{"formula": "MgPdAu6", "sg": "I4/mmm", "xc": "EAM (force field)", "remark": "without LO-TO splitting", "top optical phonon [cm-1]": 307}
{"formula": "ThOF₂ (thorium oxide difluoride)", "sg": "Pmmn, orthorhombic", "xc": "SCAN", "volume [Å³/atom]": 12.5}
{"formula": "Cl₆InRbZn", "sg": "P312, trigonal", "case": "keeping the CsZnInCl₆ lattice", "xc": "HSE06", "calculated smallest direct gap [eV]": 5.159}
{"formula": "CoITe", "sg": "P2₁/m, monoclinic", "xc": "SCAN", "remark": "doubtful: it includes the strain energy of another functional's geometry", "energy of formation [eV/atom]": -0.26}
{"formula": "IrRu", "sg": "Pmma, orthorhombic", "xc": "LAK", "density of states within about 0.2 eV of the Fermi level [states/eV per atom]": 0.882, "mean Fermi velocity [10⁵ m/s]": 5.143}
{"formula": "C₂Ge₅Pb₃Si₄", "sg": "R3m, rhombohedral", "xc": "PET-OMAD-S (machine-learned potential)", "lowest optical phonon at the zone centre (negative if imaginary) [cm⁻¹]": 15.05}
{"formula": "B₂O₇SiZn₂", "sg": "P4̄2₁m, tetragonal", "xc": "PBEsol", "remark": "doubtful", "hole mass (harmonic mean over directions) [m_e]": 8.045}
{"formula": "O₆RuSr₂Zn", "sg": "C2/m, monoclinic", "xc": "PBEsol+DMFT", "calculated band gap [eV]": 0.00}
{"formula": "AuNi₉Sn₂", "sg": "P4/mmm, tetragonal", "xc": "PBEsol", "remark": "without LO-TO splitting", "top optical phonon [cm-1]": 259}
{"formula": "Al₄Br₆CO", "sg": "R3m, rhombohedral", "xc": "r²SCAN+D3(BJ)", "hole mass (harmonic mean over directions) [m_e]": 1.214}
{"formula": "Lu6TeO12", "sg": "R-3", "xc": "rSCAN", "remark": "doubtful: it includes the strain energy of another functional's geometry", "energy of formation [eV/atom]": -3.43}
{"formula": "C₂N₄O₄S₃", "sg": "C2/c, monoclinic", "case": "external pressure of 1.5 GPa", "experiment": "C2N4O4S3 (C2/c) at ambient pressure: volume = 15.61 Å³/atom (293 K, diffraction)", "xc": "rVV10", "volume [Å³/atom]": 13.8}
{"formula": "Ag₄Au₃", "sg": "Immm, orthorhombic", "xc": "r2SCAN", "density of states within about 0.2 eV of the Fermi level [states/eV per atom]": 0.252}
{"formula": "Pt₅W", "sg": "P4/mmm, tetragonal", "case": "external pressure of 20 GPa", "xc": "vdW-DF3-opt1", "density of states within about 0.2 eV of the Fermi level [states/eV per atom]": 1.104}
{"formula": "ScTe (scandium monotelluride)", "sg": "P6₃/mmc, hexagonal", "case": "(0001) in-plane biaxial strain of +1%", "xc": "r2SCAN", "strain normal to the (0001) plane [%]": -1.041}
{"formula": "Li2CN2", "sg": "I4/mmm", "case": "+1% biaxial strain in the (001) plane, other dimensions held", "xc": "PBEsol", "calculated band gap [eV]": 3.63}
{"formula": "AgCo₈NiPt₂", "sg": "P2/m, monoclinic", "case": "uniaxial ε_[010] = +2%, ε⊥ = 0", "xc": "PBEsol", "net moment [μB/atom]": 1.27}
{"formula": "Cu₅Fe₃", "sg": "P2/m, monoclinic", "xc": "PBEsol", "remark": "doubtful", "density of states within about 0.4 eV of the Fermi level [states/eV per atom]": 0.863, "largest spin moment on one atom [μB]": 2.625}
{"formula": "Fe₄Ni₅Pt", "sg": "C2/m, monoclinic", "xc": "EAM (force field)", "lowest optical phonon at the zone centre (negative if imaginary) [cm⁻¹]": 75.59}
{"formula": "Co₂CrMoTi₄", "sg": "P4/mmm, tetragonal", "xc": "LDA", "density of states within about 0.2 eV of the Fermi level [states/eV per atom]": 1.056, "largest spin moment on one atom [μB]": 0.000}
{"formula": "AlInPSb", "sg": "P2₁/m, monoclinic", "case": "(001) in-plane biaxial strain of -2%", "xc": "HSE12s", "density of states within about 0.2 eV of the Fermi level [states/eV per atom]": 0.223, "mean in-plane stress, positive in tension [GPa]": -2.442}
{"formula": "Nb₃S₆W", "sg": "R3, rhombohedral", "xc": "HSE06", "remark": "doubtful: it includes the strain energy of another functional's geometry", "energy of formation [eV/atom]": -0.90}
{"formula": "Ba2CaS3", "sg": "P-3m1", "case": "on the lattice of Ba2SrS3", "xc": "PET-OMAD-S (machine-learned potential)", "bulk modulus [GPa]": 38}
{"formula": "elpasolite Cs₂F₆InNa", "xc": "HSE06", "bulk modulus [GPa]": 35}
{"formula": "ZnSiN₂ (zinc silicon nitride)", "sg": "R3m, rhombohedral", "xc": "PBEsol+D3(BJ)", "hole mass (harmonic mean over directions) [m_e]": 0.597}
{"formula": "Ir₄Nb₅Pd", "sg": "P4/mmm, tetragonal", "case": "[001] axis strained uniaxially by -2%", "xc": "r2SCAN", "lattice constant a [Å]": 2.870, "lattice constant c [Å]": 19.19, "density [g/cm³]": 14.07, "mean distance to the nearest neighbour [Å]": 2.778, "shortest distance from Ir to its first shell of neighbours [Å]": 2.756, "longest distance from Ir to its first shell of neighbours [Å]": 2.870}
{"formula": "CaC₂ (calcium dicarbide)", "sg": "I4/mmm, tetragonal", "case": "(001) in-plane biaxial strain of +1.5%", "experiment": "unstrained CaC2 (I4/mmm): highest zone-centre phonon = 1860 cm⁻¹ (powder)", "xc": "PBEsol", "remark": "without LO-TO splitting", "top optical phonon [cm-1]": 1863}
{"formula": "Ag₄AlMg₅", "sg": "P4/mmm, tetragonal", "xc": "HSE06", "calculated band gap [eV]": 0.00}
{"formula": "AgBi₂CuO₂Se₂", "sg": "P4̄m2, tetragonal", "xc": "HSE06", "calculated smallest direct gap [eV]": 1.335, "hole mass (harmonic mean over directions) [m_e]": 0.464}
{"formula": "Ag₆Co", "sg": "R3̄m, rhombohedral", "xc": "EAM (force field)", "elastic constant C11 [GPa]": 147.0, "elastic constant C12 [GPa]": 82.87, "elastic constant C13 [GPa]": 61.41, "elastic constant C33 [GPa]": 168.5, "elastic constant C44 [GPa]": 10.28}
{"formula": "Ba₃IrO₆", "sg": "C2/m, monoclinic", "case": "(010) in-plane biaxial strain of +1.2%", "xc": "HSE06", "remark": "doubtful: two programs disagree under PBEsol", "largest spin moment on one atom [μB]": 1.722, "energy relative to the unstrained cell [meV/atom]": 1.912}
{"formula": "Fe₅MnPd₂", "sg": "I4/mmm, tetragonal", "xc": "PET-OMat-S (machine-learned potential)", "bulk modulus [GPa]": 87}